Computed values

We ran HSE on MgAlCrS4 [Imma] and found that its frequency of the highest optical mode at Γ calculated with the HSE06 hybrid functional, neglecting LO–TO splitting is 411 1/cm, its integrated molar absorption coefficient of the strongest IR line at the HSE06 level is 749 km/mol per formula unit, its volume-normalised total infrared band strength at the HSE06 level is 25.04 km/mol per Å³, its fraction of the total IR intensity in the strongest line (HSE06) is 23 % and its strongest IR-active phonon frequency from the HSE06 hybrid functional is 340 1/cm. When rhombohedral N3Sc4 [R-3m] is calculated with r²SCAN, the ρ(300 K) for 8 nm × 8 nm wire (r2SCAN, SOC-corrected where applicable) is 34.8 μΩ·cm, the Drude momentum relaxation time of electrons at room temperature in r2SCAN, with any spin-orbit coupling correction included is 25.7 fs, the r2SCAN Ziman electron-phonon resistivity at 77 K, SOC-corrected where applicable is 0.90 μΩ·cm, the plasma frequency (r2SCAN, with any SOC correction) is 2.87 eV, the d ln ρ_e-ph/dT at room temperature (r2SCAN, SOC-corrected where applicable) is 0.491 % per K and the resistivity anisotropy ρ_max/ρ_min (r2SCAN, with any spin-orbit correction) is 6.18. We ran r2SCAN, from the Fermi surface on tetragonal BaIrSi [P4/nmm] and found that its average plasma frequency (r2SCAN) is 3.00 eV. When TlCu4S3 [P4/mmm] is calculated with r²SCAN, the bulk modulus B_0 is 56 GPa. When monoclinic Cu2In2SSe3 [C2] is calculated with Boltzmann equation in the hybrid HSE06, the κ_C/(κ_P + κ_C) at room temperature (phonon BTE, HSE06) is 1.87 %, the κ_lat anisotropy (most conductive over least conductive direction) at room temperature in HSE06 is 1.12, the κ_L along the lowest-κ_L direction (HSE06, 300 K) is 5.26 W/mK, the mean phonon Γ/ω (HSE06, 300 K) is 3.1 % and the average lattice thermal conductivity at room temperature from the Boltzmann transport equation (HSE06) is 5.52 W/mK. When a (111)-oriented surface of MnP-type palladium monogermanide is calculated with r²SCAN, the surface energy γ is 1.12 J/m². We ran DFT-LDA on rhombohedral Bi4SeTe2 [R-3m] and found that its cell volume per atom is 31.5 Å^3/atom. We ran HSE06 with spin-orbit coupling where it matters, over all directions on triclinic CuIn3Se5 [P1] and found that its electron effective mass m* is 0.13 m0. When BiSbTe2S [R3m] is calculated with HSE, the HSE06 electron DOS mass is 0.44 m0, the HSE06 Fermi surface complexity factor for electrons is 3.6, the HSE06 conduction-band effective mass in the light-mass direction is 0.14 m0, the largest principal electron effective mass (HSE06) is 0.75 m0, the minimum vertical separation between the two lowest conduction bands near the CBM (HSE06) is 0.71 eV and the assured electron Fermi-surface complexity factor N_v*K* at the HSE06 level is 3.6. We ran phonons alone in r2SCAN, at 300 K on orthorhombic C4Ti3V [Cmmm] and found that its electron mean free path λ at room temperature (r2SCAN, with any SOC correction) is 5.5 nm and its phonon contribution to the electrical resistivity at room temperature at the r2SCAN level, with any spin-orbit coupling (SOC) correction included is 24.85 μΩ·cm. When orthorhombic Bi3Sc4Te [Pmm2] is calculated with r2SCAN+rVV10, the cell volume per atom is 26.8 Å^3/atom. We ran HSE on monoclinic zinc indium telluride [P2/m] and found that its computed minimum direct band gap is 1.18 eV. In the lab, ZnIn2Te4 (phase not stated) shows a smallest direct gap of 1.87 eV (300 K, unpolarized reflection). We ran r²SCAN on trigonal zinc tin nitride [P3m1] and found that its cell volume per atom is 12.2 Å^3/atom. We ran Boltzmann equation in r2SCAN+rVV10, with Hf's mass set to 47.9 on monoclinic hafnium trisulphide [P21/m] (temperature: 300, mass of: Hf, mass: 47.9) and found that its coherence fraction κ_C/(κ_P + κ_C) at room temperature from r2SCAN BTE calculations with one element's mass modified is 1.00 %, its r2SCAN BTE 4ph share of heat-carrying phonon scattering at room temperature with mass substitution on one element is 9.0 %, its phonon mean free path at 50% cumulative lattice thermal conductivity at room temperature (BTE, r2SCAN, one element's mass changed) is 58.4 nm, its κ_L along a at room temperature (BTE, r2SCAN, one element's mass modified) is 12.99 W/mK, its b-axis lattice thermal conductivity at room temperature (BTE, r2SCAN) with the atomic mass of one element changed is 22.75 W/mK and its lattice thermal conductivity along the c axis at room temperature (BTE, r2SCAN, one element's mass modified) is 2.16 W/mK. When monoclinic Pt3Si4 [C2/m] is calculated with r2SCAN, from the optical spectrum, the plasma frequency ω_p of the free electrons is 6.34 eV. When GaV3O9 [C2/m] is calculated with r2SCAN+U, the modulus of elasticity in shear is 50 GPa and the modulus of elasticity in tension is 129 GPa. When trigonal Ir2O6Y [P-31m] is calculated with r²SCAN, the cell volume per atom is 12.5 Å^3/atom. We ran Boltzmann equation in r2SCAN on CdZnTe2 [I-42d] and found that its r2SCAN BTE coherent share of κ_lat at room temperature is 1.92 %, its ratio of κ_L in the most conductive direction to that in the least conductive at room temperature (Boltzmann transport, r²SCAN) is 1.09, its 300 K lattice thermal conductivity (LTC) in the lowest-κ direction from r2SCAN Boltzmann transport calculations is 5.20 W/mK, its ⟨Γ/ω⟩ (phonon BTE, r2SCAN, 300 K) is 1.36 % and its average lattice thermal conductivity at room temperature from the Boltzmann transport equation with r2SCAN is 5.51 W/mK. Experimentally, Cd0.5Zn0.5Te (alloy, F-43m) has a thermal conductivity of 2.473 W/(m K) (295 K, photopyroelectric diffusivity and effusivity). We ran r²SCAN on wurtzite-derived magnesium germanium nitride and found that its cell volume per atom is 11.7 Å^3/atom. When monoclinic Ca2O8Sn3 [C2/m] is calculated with HSE, the computed energy band gap is 4.38 eV. When Sc4Rh7As6 [Im-3m] is calculated with r2SCAN with the coupling to phonons, the r2SCAN Sommerfeld coefficient is 23.51 mJ/(mol K²). When stronalsite (Al4Na2O16Si4Sr) is calculated with HSE06, on the structure from r2SCAN, of the electrons alone, at long wavelengths, the HSE06 refractive index is 1.551 and the Δn (HSE06) is 0.008. Experiment gives Al4Na2O16Si4Sr (Iba2) a refractive index of 1.563 (stronalsite, at 589 nm, least principal value). We ran AMSET without the carriers' screening of phonons (r2SCAN's bands fitted to HSE06's, with spin-orbit coupling) on cubic ordered Mg0.75Hg0.25Se [P-43m] and found that its AMSET hole drift mobility at T = 600 K is 4 cm² V⁻¹ s⁻¹, its maximum p-type power factor at 600 K from AMSET is 6.4 μW/(cm K²), its Seebeck coefficient calculated with AMSET at 600 K and a hole concentration of 10¹⁹ cm⁻³ is 473 uV/K, its peak p-type ZT at 600 K with an assumed lattice thermal conductivity is 0.30, its AMSET-calculated p-type mobility at 600 K along the axis with the second-highest mobility is 4 cm² V⁻¹ s⁻¹ and its 1/τ_POP (holes, pure crystal, 600 K) is 330.0 per ps. When a (110)-oriented surface of cubic BiPtSb [P213] is calculated with r²SCAN, the electron work function is 4.42 eV.